Computed values

PBE0@PBE run on ordered Mg₀.₅Zn₀.₅O in No. 156, -1% biaxial strain in the (10-10) plane finished: theoretical energy band gap = 5.0 eV [experiment: Mg0.5Zn0.5O (alloy, P63mc): band gap = 4.5 eV (film)]
PET-MAD-S 1.6 (machine-learned potential) run on Ta₂NbN₃ in No. 189, at 8 GPa finished: mean atomic volume = 11 Å³ per atom
PBE run on ZrTa in P-3m1 finished: mean atomic volume = 21 Å³ per atom
r2SCAN+D3(BJ) run on BiAlSb₂Te₆ in No. 160, +2.4% biaxial strain in the (0001) plane, other dimensions held finished: theoretical energy band gap = 0.3 eV